Calculated properties

Compound	Symmetry	Case	Method	Result	observed
BiSeO	I4/mmm	-	PBEsol+D3	lowest ω_opt(Γ) (< 0 if imaginary) 52.70 cm⁻¹	-
Au4Si	I-42m	-	PET-OMat-S (machine-learned potential)	lowest ω_opt(Γ) (< 0 if imaginary) 26.87 cm⁻¹	-
Cu2ZnSnS4	I-42m	+2.25% uniaxial strain along [100], other dimensions held	PBEsol	lowest ω_opt(Γ) (< 0 if imaginary) 74.00 cm⁻¹	-
w-BN	-	-	PBEsol	lowest ω_opt(Γ) (< 0 if imaginary) 468.6 cm⁻¹; mean clamped-ion dielectric constant 4.645; polarization-averaged long-wavelength refractive index 2.155; linear birefringence (e-ray index minus o-ray index) 0.037	BN (hexagonal layered (hBN), P63/mmc): size of the birefringence 0.9 (single crystal, at 250 nm, optically negative, imaging spectroscopic ellipsometry); BN (zincblende, F-43m): electronic permittivity 4.46 (300 K), refractive index 2.117 (nominally at 540-590 nm)
fluorite-type MgF2	-	-	PBEsol	lowest ω_opt(Γ) (< 0 if imaginary) 258.0 cm⁻¹	-
In3BSbPAs2	Cm	-	PBEsol	lowest ω_opt(Γ) (< 0 if imaginary) 27.13 cm⁻¹	-
SrFeCoSi2	I-4m2	+1.5% biaxial strain in the (001) plane	HSE06	lowest ω_opt(Γ) (< 0 if imaginary) 141.7 cm⁻¹	-
Be2ZnHgS4	P-42m	-	N12-SX	lowest ω_opt(Γ) (< 0 if imaginary) 67.26 cm⁻¹	-